Calculated properties

r2SCAN meta-GGA gives CoInSn3 (space group C2/m) an absorption of a small sphere in water (400 to 700 nm) of 7.9 μm²/μm³ and an absorption of a small sphere in water (700 to 1350 nm) of 2.7 μm²/μm³.

HSE06 hybrid DFT predicts that MgZn(TeO3)2 (space group C2/c) has a theoretical least direct gap of 4.05 eV, a theoretical band gap with spin-orbit coupling of 4.03 eV and a theoretical least direct gap with spin-orbit coupling of 4.03 eV.

r2SCAN meta-GGA predicts that ruthenia (space group C2/m, #12) has a bulk over shear modulus of 2.71, a longitudinal sound speed of 6.39 km/s, a transverse sound speed of 3.18 km/s, a mean sound speed of 3.56 km/s, a Debye temperature of 475 K and a minimum lattice thermal conductivity of 1.4 W/(m K). In experiments on RuO2 (P42/mnm), the Debye temperature is 544 K (single crystal, calorimetric, T^3 term of specific heat down to 2 K).

r2SCAN meta-GGA gives NdPS4 (space group I4_1/acd, #142) a mean Bader charge (Nd) of 2.01 e, a mean Bader charge (P) of 1.64 e and a mean Bader charge (S) of -0.91 e.

r²SCAN+rVV10 predicts that Nb2CSe2 (space group R-3m) has a states at the Fermi level of 0.20 per eV per atom.

r2SCAN meta-GGA gives MnCoAs2 (space group Pmc2_1, #26) an elastic constant (C44) of 91.4 GPa, an elastic constant (C55) of 84.8 GPa and an elastic constant (C66) of 52.6 GPa.

r2SCAN meta-GGA predicts that Ba2ZnF8 (space group C2/m, #12) has a largest spin moment within a sphere of 0.47 μB.

r²SCAN+U predicts that BaCoPuO5 (space group C2/c, #15) has a hole mass (along b) of 5.2 m_e, a hole mass (at 9° from a) of 8.0 m_e and a hole mass (at 9° from the normal to the ab plane) of 22 m_e.

r²SCAN+U gives CaCo4O8 (space group C2/m, #12) a theoretical least direct gap slope with log volume of 0.97 eV, a log moment slope with log volume of 1.48 and a hydrostatic bulk modulus of 93.9 GPa.

r2SCAN meta-GGA predicts that CsRbPd2O4 (space group Amm2, #38) has a magnetic moment of 0.25 μB per atom.

r²SCAN+rVV10 predicts that C7H4Ag2O6S (space group C2/c, #15) has a field gradient Vzz (S) of -1.81 ×10²¹ V/m², a field gradient's asymmetry (S) of 0.69, a quadrupole coupling size (S) of 3.04 MHz and a highest NQR line (S) of 1.64 MHz.

r2SCAN meta-GGA gives Ba3Bi2ScO9 (space group P-3m1, #164) a colour CIELAB (L*) of 48, a colour CIELAB (a*) of -8, a colour CIELAB (b*) of 2 and a colour CIELAB (C*) of 8.